Simulation summary

When bcc K is calculated with GGA-PBE, the cell volume per atom is 71.8 A^3/atom. Experiment gives it a volume of 71.77 Å³/atom (66 K, diffraction). When the neutral point defect V_{O} (4-fold site) in ordered Ba0.5Sr0.5NbO3 in P4/mmm (30-atom supercell, referenced to the pure elements) is calculated with SevenNet-0 (machine-learned potential), the E_form is 5.97 eV.